Simulation summary

Calculations on a (110) film of InSb (about 8 Å thick, with P for the outermost Sb) with HISS yield a calculated VBM–CBM gap of 0.0 eV. Calculations on PbSn3S4 (Pm, #6) with HSE06 yield a calculated VBM–CBM gap of 0.9 eV. Calculations on V3CrRh20 (Fmm2, #42) with PBEsol yield a calculated VBM–CBM gap of 0.0 eV. With HSE06, we obtain for zinc metatitanate (ZnTiO3) (Cmc2_1, #36) a calculated VBM–CBM gap of 4.1 eV. As measured, ZnTiO3 (R-3) has a band gap of 3.06 eV. With HSE03, we obtain for a freestanding sheet of Bi3SbGa2Te9 (Cm, #8) (2-layer stack) a calculated VBM–CBM gap of 0.5 eV. Calculations on the (100) surface of monoclinic Lu2O3 (C2/m) (4.5 Å film) with HISS yield a calculated VBM–CBM gap of 4.8 eV. When bulk Lu2O3 (Ia-3) is measured, the band gap is 5.5 eV. Calculations on a freestanding sheet of ordered PtSe1.4Te0.6 (Cm, #8) (1L) with rVV10 yield a calculated VBM–CBM gap of 0.8 eV. With HSE06, we obtain for the (100) Sc2Ni6Si surface (C2/m, #12) (film 8.3 angstroms in thickness) a calculated VBM–CBM gap of 0.0 eV. With HSE06, we obtain for the (001) Ta3Ga2N surface (P4_132, #213) (film 5.2 angstroms in thickness) a calculated VBM–CBM gap of 0.0 eV. Calculations on AgAu3In (C2/c, #15) with optB86b-vdW yield a calculated VBM–CBM gap of 0.0 eV. Calculations on the (110) fcc zirconium surface (film 4.7 angstroms in thickness) with PBEsol+SOC yield a calculated VBM–CBM gap of 0.0 eV. Experimentally, bulk Zr (hexagonal, P63/mmc) has a band gap of 0 eV (a metal, no gap). With HISS, we obtain for the (11-20) Hf3O surface (P6_322, #182) (film 13.8 angstroms in thickness) a calculated VBM–CBM gap of 0.0 eV. With PBEsol, we obtain for the (110) surface of Rb3RhH6 (Fm-3m) (6.1 Å film) a calculated VBM–CBM gap of 2.0 eV. With HSE06, we obtain for the (100) surface of PdIn (C2/m) (6.6 Å film) a calculated VBM–CBM gap of 0.0 eV. In the lab, bulk PdIn (B2, Pm-3m) shows a band gap of 0 eV (a metal, no gap). Calculations on the (001) facet of lithium oxide (Li2O) (P4_2/mnm, #136) (film 18.4 angstroms in thickness) with HSE06 yield a calculated VBM–CBM gap of 4.5 eV. In experiments on bulk Li2O (Fm-3m), the band gap is 8.0 eV (single crystal). Calculations on the (010) Sc6NiGa5 surface (Cmmm, #65) (film 13.9 angstroms in thickness) with HSE06 yield a calculated VBM–CBM gap of 0.0 eV. Calculations on Bi6Se4S2Te3 (Cm, #8) with r2SCAN+D3(BJ) yield a calculated VBM–CBM gap of 0.7 eV. With r2SCAN, we obtain for the (0001) HfTa2Nb2 surface (R-3m, #166) (film 9.5 angstroms in thickness) a calculated VBM–CBM gap of 0.0 eV. With r2SCAN, we obtain for a (001) film of Hf2O (about 8 Å thick, with Ti for the outermost Hf) a calculated VBM–CBM gap of 0.0 eV. Calculations on PbSnO3 (C2/m) with r2SCAN yield a calculated VBM–CBM gap of 2.5 eV. As measured, PbSnO3 (Fd-3m) has a band gap of 2.8 eV (powder, UV-vis diffuse reflectance). With HSE06, we obtain for the (11-20) InAu2SbBi2 surface (R3m, #160) (film 9.4 angstroms in thickness) a calculated VBM–CBM gap of 0.0 eV. With mBEEF, we obtain for BaMgO2 (P3_121, #152) a calculated VBM–CBM gap of 4.2 eV. With PBEsol, we obtain for the (10-10) surface of TaFeGe (P-62m) (10.7 Å film) a calculated VBM–CBM gap of 0.0 eV. Calculations on a (10-10) film of Y3NiIn5 (about 13 Å thick (on the ordered crystal's own axes), with Cd for the outermost In) with HSE06 yield a calculated VBM–CBM gap of 0.0 eV.